First-principles data

HgGaTeI [No. 156], 2D slab, 1-layer-thick film; HSEsol; computed electronic band gap: 2.32 eV
PdAgS4 [No. 13], (0 1 0)-oriented surface, 3.9-Å-thick slab; DFT-HSE06; computed electronic band gap: 0.00 eV
LaY4Al2 [No. 166], (10-11)-oriented surface, 13.5-Å-thick slab; DFT-HSE06; computed electronic band gap: 0.00 eV
ZrTaC2 [No. 12], (0 1 0)-oriented surface, 4.8-Å-thick slab; DFT-r2SCAN; computed electronic band gap: 0.00 eV
LiSbS [No. 11], (1 0 0)-oriented surface, 8.8-Å-thick slab; DFT-HSE06; computed electronic band gap: 1.08 eV
CoSn [No. 194]; DFT (LDA); computed electronic band gap: 0.00 eV; vs experiment: CoSn (P6/mmm): band gap 0 eV (metallic, no gap)
ordered Hf0.5Zr0.5S2 [No. 15], 2D slab, layer count 2; SCAN+rVV10; computed electronic band gap: 1.46 eV
GeSbTe [No. 52]; TASK; computed electronic band gap: 1.26 eV
ordered Mg0.4Cd0.6Te [No. 5]; DFT-PBEsol; computed electronic band gap: 1.32 eV; vs experiment: Mg0.4Cd0.6Te (alloy, F-43m): band gap 2.35 eV (film, 5 K)
LiAgC2 [No. 187], (11-20)-oriented surface, 7.5-Å-thick slab; HISS; computed electronic band gap: 2.36 eV
LaTiO3 [No. 12]; PBEsol+DMFT; computed electronic band gap: 0.00 eV; vs experiment: LaTiO3 (orthorhombic perovskite, Pbnm, Pnma): band gap 0.2 eV
MgAu2Bi [No. 123], (1 1 0)-oriented surface, 7.3-Å-thick slab; PBEsol+D3; computed electronic band gap: 0.00 eV
InMnI3, (110) film, about 8 Å thick (on the ordered crystal's own axes), with Br for the outermost I; HSE12; computed electronic band gap: 3.35 eV
AgCo3IrAl3 [P4mm]; DFT-PBEsol; computed electronic band gap: 0.00 eV
Sc2CoSi2 [No. 127], (1 0 0)-oriented surface, 12.2-Å-thick slab; r²SCAN-L; computed electronic band gap: 0.00 eV
RuPd5GeSi2 [No. 38], (1 1 0)-oriented surface, 5.2-Å-thick slab; DFT-r2SCAN; computed electronic band gap: 0.00 eV
LaRhSb2 [No. 129], (1 0 0)-oriented surface, 13.1-Å-thick slab; DFT-PBEsol; computed electronic band gap: 0.00 eV
Sc5HfN6 [No. 12]; DFT-HSE06; computed electronic band gap: 0.00 eV
Al2SnI6 [No. 146]; DFT (LDA); computed electronic band gap: 1.98 eV
Y3Si [No. 62], (0 1 0)-oriented surface, 4.5-Å-thick slab; HSE12s; computed electronic band gap: 0.00 eV
CaSn4Se6 [Cmm2]; MS-PBEl; computed electronic band gap: 0.00 eV
TaMn4Al3 [P4/mmm], (110) surface, 6.3 Å film; DFT-PBEsol; computed electronic band gap: 0.00 eV
Ti3MoIr2 [Cmmm], (100) surface, 8.7 Å film; DFT-r2SCAN; computed electronic band gap: 0.00 eV
TaW2Mo [P4mm], (110) surface, 9.0 Å film; HSE12s; computed electronic band gap: 0.00 eV